Ti2ZrMg3N6 [C2/m] | r²SCAN | average volume per atom 10.4 A^3/atom
Pt4Nb3 [I4/mmm] | HISS | average volume per atom 16.3 A^3/atom
Sc3Pt2Ga [Immm] | SOGGA | average volume per atom 18.2 A^3/atom
V3Ti2C4 [C2/m] | HISS | average volume per atom 9.9 A^3/atom
anatase (TiO2) | DFT-LDA | average volume per atom 11.0 A^3/atom; vs experimental value: volume 11.36 Å³/atom (diffraction)
In2C3N6 [R-3c] | rev-vdW-DF2 | average volume per atom 14.5 A^3/atom
NiCo2Ta [P4/mmm] | PET-OMat-S (machine-learned potential) | average volume per atom 12.1 A^3/atom
TlRbS2 [P-6m2] | PBEsol+D3(BJ) | average volume per atom 28.7 A^3/atom
Ti3ScN4 [Pm-3m] | MACE-MPA-0 (machine-learned potential) | average volume per atom 10.0 A^3/atom
Cd2Ge [Fm-3m] | MS0 | average volume per atom 22.8 A^3/atom
GaLiO2 [I4_1/amd] | PET-OMat-S (machine-learned potential) | average volume per atom 9.0 A^3/atom; vs experimental value: GaLiO2 (Pna21): volume 10.75 Å³/atom (diffraction)
Zr2CSb [P6_3/mmc] | TM | average volume per atom 17.6 A^3/atom
Cd3SSe2 [I-4m2] | PBEsol+D3(BJ) | average volume per atom 26.0 A^3/atom
AlB4N5 [Imm2], -1% equibiaxial strain in (001) | PET-OMat-S+D3(BJ) (machine-learned potential) | average volume per atom 6.6 A^3/atom
ordered WSe1.5Te0.5 [P3m1] | r2SCAN+rVV10 | average volume per atom 21.8 A^3/atom
CsRb3Pd2Te4 [C2] | GGA-PBEsol | average volume per atom 35.0 A^3/atom
In2CdS4 [I4/m] | mBEEF | average volume per atom 27.7 A^3/atom; vs experimental value: In2CdS4 (Fd-3m): volume 22.48 Å³/atom (diffraction)
Cu2N2C2SO [Pm] | rVV10 | average volume per atom 16.1 A^3/atom
PtTa7 [I4/mmm], under uniaxial strain of -0.5% in the [100] direction | PET-MAD-S 1.6 (machine-learned potential) | average volume per atom 17.5 A^3/atom
Ti5Te [Cmmm], at 16 gigapascals | PET-OMAD-S (machine-learned potential) | average volume per atom 15.1 A^3/atom
InAu6Mg [P-6m2] | GGA-PBEsol | average volume per atom 17.4 A^3/atom
AlAg3Sr2 [Cm] | GGA-PBEsol | average volume per atom 24.4 A^3/atom
L10 IrMn [P4/mmm] | SevenNet-l3i5 (machine-learned potential) | average volume per atom 13.0 A^3/atom; vs experimental value: volume 13.53 Å³/atom (diffraction)
ordered Ge0.2Si0.8C [I-4m2] | GGA-PBEsol | average volume per atom 10.6 A^3/atom